We ran HSE06 on Cd4SSe2Te (I-42m) and found that its calculated E_gap is 1.5 eV.
When YRbS2 (R-3m) is measured, the band gap is 4.04 eV (doped, band edge in photoluminescence excitation). When rhombohedral YRbS₂ (R3̄m) (at 2 GPa) is calculated with LDA, the calculated E_gap is 2.0 eV.
We ran BEEF-vdW on tetragonal CuCdAu₂Sc₂ (I4/mmm) and found that its wavenumber of the lowest-lying optical phonon at the Brillouin zone centre (negative if imaginary) is 38.73 cm^-1.
We ran GAM on orthorhombic Al₅Nb₃ (Cmmm) and found that its electronic density of states near the Fermi level (within about 0.2 eV) is 0.500 states/eV per atom, its arithmetic mean of the Voigt and Reuss shear moduli is 85.30 GPa, its aggregate Young's modulus Y (VRH) is 215.7 GPa, its Poisson's ratio from the Hill-averaged bulk and shear moduli is 0.264, its vL (polycrystal) is 7.062 km s⁻¹ and its transverse sound velocity vt of the polycrystalline aggregate is 3.997 km s⁻¹.
When rhombohedral SnPb₃S₃Se (R3m) is calculated with PET-OMAD-S (machine-learned potential), the formation energy per atom is -0.5 eV per atom.
When orthorhombic dicobalt nitride (Pnnm) (+0.8% biaxial strain in the (001) plane) is calculated with r2SCAN (remark: without LO-TO splitting), the highest phonon wavenumber at q = 0 (without LO–TO splitting) is 605 cm^-1.
When tetragonal YSi₂TaO₈ (I4̄m2) is calculated with HSE06 (remark: doubtful: it includes the strain energy of another functional's geometry), the formation energy per atom is -3.1 eV per atom.
When triclinic InTlCl₄Br₂ (P1) is calculated with LDA (remark: doubtful), the hole eff. mass (directional harmonic avg.) is 2.587 m0.